First-principles data

* WIr [Cmmm, No. 65]: r2SCAN volume 15 Å³ per atom [experiment: WIr (Pmma): volume 14.78 Å³/atom (diffraction)]
* TiCu3 [Fm-3m, No. 225]: HSE06 density of states within about 0.2 eV of the Fermi level 0.613 states/eV per atom, mean Fermi velocity 4.224 10⁵ m/s
* BaMg2GaO4F [I4/mcm]: DD-PBE0 calculated smallest direct gap 6.132 eV
* Mg2BeCd3Te6 [P3m1, No. 156]: TASK hole mass (harmonic mean over directions) 0.415 m_e
* LiBSe2 [I-42d, No. 122], ε_[001] = -0.5%, uniaxial: r2SCAN hole mass (harmonic mean over directions) 0.390 m_e, median energy of the optical transitions 6.383 eV, energy relative to the unstrained cell 0.070 meV/atom, uniaxial stress, positive in tension -0.208 GPa
* W5Rh [P4/mmm, No. 123]: HSEsol calculated band gap 0.0 eV
* Pt3HgIn2 [P4/mmm]: WC (remark: doubtful: it includes the strain energy of another functional's geometry) formation energy -0.3 eV per atom
* Cr2InTaO6 [R3, No. 146]: r2SCAN density of states within about 0.2 eV of the Fermi level 0.326 states/eV per atom, spin polarisation near the Fermi level 90.74 %
* Mg2Cu2Si3 [C2/m, No. 12]: r2SCAN volume 15 Å³ per atom
* ZrNiZnSi2 [I-4m2, No. 119]: PBEsol (remark: without LO-TO splitting) highest zone-center phonon frequency 532 cm⁻¹
* Co7Ir [P-6m2, No. 187]: vdW-DF-cx density of states within about 0.2 eV of the Fermi level 1.194 states/eV per atom, spin polarisation near the Fermi level -14.26 %, largest spin moment on one atom 1.720 μB
* Ta3GaC2 [P63/mmc, No. 194]: RPA@r²SCAN formation energy -0.7 eV per atom
* 1T-hafnium ditelluride, +0.75% shear deformation between [1-100] and [11-20]: r²SCAN+D3(BJ) mean distance to the nearest neighbour 2.874 Å, shortest distance from Hf to its first shell of neighbours 2.874 Å, longest distance from Hf to its first shell of neighbours 2.881 Å
* Be5Fe [F-43m, No. 216]: TM volume 8 Å³ per atom
* RbAgSiH6 [P312, No. 149]: LDA volume 13 Å³ per atom
* ordered Cs0.5Rb0.5NaSe0.5S0.5 [Pm, No. 6]: PBEsol (remark: doubtful: it relaxed to a cell whose proportions differ from the given one's by over 8%) volume 30 Å³ per atom
* nickel orthosilicate [Fd-3m, No. 227], +3% equibiaxial strain in (001): r2SCAN mean electron effective mass 1.44 electron masses
* Ca2WSeO8 [P2/c], +1.5% uniaxial strain along [100]: r2SCAN mean electron effective mass 1.05 electron masses
* CuGa2Te4 [I-42m], started as Fmm2: r2SCAN volume 29 Å³ per atom
* cubic germanium telluride: SCAN formation energy 0.0 eV per atom [experiment: GeTe (R3m): formation enthalpy -33.5 kJ/mol]
* ordered Cs0.25Rb0.25K0.5CaBi [I4mm, No. 107]: SevenNet-l3i5 (machine-learned potential) lowest optical phonon at the zone centre (negative if imaginary) 28.67 cm⁻¹
* lead sulfide [Amm2, No. 38], (001)-plane biaxial strain: +1.5%, cell clamped out of plane: r2SCAN calculated band gap 0.4 eV [experiment: PbS (phase not stated): band gap 0.4 eV (298 K, depends on assumed effective masses, p-n junction measurements)]
* Rb2HgSe2 [C2/m, No. 12], with the lattice vectors of Cs2HgSe2: r2SCAN hole mass (harmonic mean over directions) 1.251 m_e
* open-framework silicon (Si24), +2.25% shear deformation between [010] and [100]: LAK energy relative to the unstrained cell 2.011 meV/atom, shear stress 1.312 GPa